Computed values

[DD-r2SCANH] tetragonal BaBr2F2Sr (space group P4mm): calculated E_g = 7.54 eV
[vdW-DF-cx] ScRhNiHg (space group F-43m): formation enthalpy = -0.42 eV atom⁻¹
[GAM] Rb2AuBr (space group R-3m): stiffness matrix element C13 = 9.22 GPa, stiffness matrix element C33 = 16.65 GPa, stiffness matrix element C44 = 8.84 GPa, VRH Poisson's ratio = 0.285, longitudinal sound velocity v_l (polycrystalline) = 2.154 km/s, transverse wave speed c_T in a polycrystalline solid = 1.180 km/s
[PBEsol] Na2InPS4 (space group I-42m): volume = 23.9 A^3/atom
[LC-ωPBE] monoclinic I6Sn2V (space group C2/m): highest spin magnetic moment among all atomic sites = 2.831 μ_B
[r2SCAN] Hg2Mg2S3Se (space group Pmm2): hole effective mass m_h* harmonically averaged over directions = 0.408 m₀
[MACE-MPA-0+D3(BJ) (machine-learned potential)] rhombohedral Ga2Hg2O5 (space group R3m) (remark: without LO-TO splitting): ω_max(Γ) = 560 cm-1
[WC] V2ReCuAs2 (space group Imma): mean density of states in a window of roughly ±0.4 eV centred on E_F = 0.553 states/eV per atom
[LDA] monoclinic MoPt (space group P2_1/m) (remark: doubtful): average electron speed at the Fermi level = 4.027 10⁵ m/s
[PET-MAD-S 1.6 (machine-learned potential)] rhombohedral sodium disulfide (NaS) (space group R3m): volume = 22.4 A^3/atom; vs measured: NaS (R-3m): volume = 26.23 Å³/atom (diffraction)
[HISS+SOC] tetragonal AgCu2Zn3 (space group P4/mmm) (remark: doubtful: it relaxed to a cell whose proportions differ from the given one's by over 8%): mean density of states in a window of roughly ±0.2 eV centred on E_F = 0.213 states/eV per atom
[r2SCAN+SOC] VW3CN3 (space group Amm2): calculated E_g = 0.00 eV
[MS-B86bl] tetragonal C5Ti4 (space group I4/m), on the lattice of Ti4N5: mean density of states in a window of roughly ±0.2 eV centred on E_F = 0.346 states/eV per atom
[r2SCAN] tetragonal silicon arsenide (SiAs) (space group I4mm), on the lattice of GeAs: ρλ figure of merit for basal-plane transport = 8.529 10⁻¹⁶ Ω m², ρ_0λ along c = 86.90 10⁻¹⁶ Ω m²
[r2SCAN] tetragonal CSi13 (space group I-4m2): softest optical mode frequency at q = 0 (negative if unstable) = 91.24 cm-1
[LDA] rhombohedral MoN3V2 (space group R32) (remark: doubtful: it includes the strain energy of another functional's geometry): excess enthalpy over a mechanical mixture of P-6m2 MoN and P-6m2 VN = -40.66 meV/atom
[PBEsol] LaMg2Zn2 (space group I4/mmm): softest optical mode frequency at q = 0 (negative if unstable) = 95.30 cm-1
[PBEsol] Ca2Pb3Bi2O2 (space group P-4m2): stiffness matrix element C33 = 57.68 GPa, stiffness matrix element C44 = 15.94 GPa, VRH Poisson's ratio = 0.339, longitudinal sound velocity v_l (polycrystalline) = 3.088 km/s, transverse wave speed c_T in a polycrystalline solid = 1.526 km/s, θ_D from elastic constants = 173.0 K
[r2SCAN] trigonal GaLaSi2 (space group P-3m1), on the lattice of LaAlSi2: softest optical mode frequency at q = 0 (negative if unstable) = 56.87 cm-1
[HISS] SrAuP (space group P63/mmc): calculated lowest direct bandgap = 0.164 eV
[r2SCAN] tetragonal AlCuPt2 (space group P4/mmm): lattice constant a = 3.971 angstrom, c lattice constant = 3.488 angstrom, calculated density = 14.51 g cm⁻³, avg. NN distance r_NN = 2.643 angstrom
[HSE06] hexagonal Ag2Al3Sr (space group P6/mmm) (remark: doubtful: it includes the strain energy of another functional's geometry): formation enthalpy = -0.28 eV atom⁻¹
[r2SCAN] triclinic Au10GeSn (space group P-1): mean density of states in a window of roughly ±0.4 eV centred on E_F = 0.305 states/eV per atom, maximum zone-centre vibrational frequency of the computational cell = 126.9 cm-1, excess enthalpy over a mechanical mixture of C2/m Au5Ge and C2/m Au5Sn = -0.286 meV/atom
[HSE06] rhombohedral InLa3S6 (space group R3): calculated lowest direct bandgap = 2.950 eV
[AM05] tetragonal LiNaRb2Se2 (space group P-4m2): calculated lowest direct bandgap = 2.368 eV
[r2SCAN] monoclinic H4K4SSe2Te (space group Cm): hole effective mass m_h* harmonically averaged over directions = 0.962 m₀
[r2SCAN+rVV10] gray selenium, +1.6% biaxial strain in the (11-20) plane: volume = 27.2 A^3/atom; vs measured: unstrained Se (P3121): volume = 27.26 Å³/atom (diffraction)
[HSE06+D3(BJ)] monoclinic AsCoO4 (space group C2/m), at 6 GPa: calculated lowest direct bandgap = 4.635 eV
[LDA+SOC] hexagonal titanium arsenide (TiAs) (space group P-6m2), -3% biaxial strain in the (0001) plane, other dimensions held: mean density of states in a window of roughly ±0.2 eV centred on E_F = 1.325 states/eV per atom, highest spin magnetic moment among all atomic sites = 0.284 μ_B, highest atom-resolved orbital moment m_L in absolute value = 0.009 μ_B
[PET-OMat-S (machine-learned potential)] orthorhombic AlGa3N4 (space group Amm2), +3% uniaxial strain along [001]: volume = 11.6 A^3/atom
[HSE06] tetragonal LuMg2Zn4 (space group I4/mmm) (remark: doubtful: it includes the strain energy of another functional's geometry): formation enthalpy = -0.17 eV atom⁻¹
[HSE06] orthorhombic Nb2PdSi2 (space group Immm): softest optical mode frequency at q = 0 (negative if unstable) = 103.8 cm-1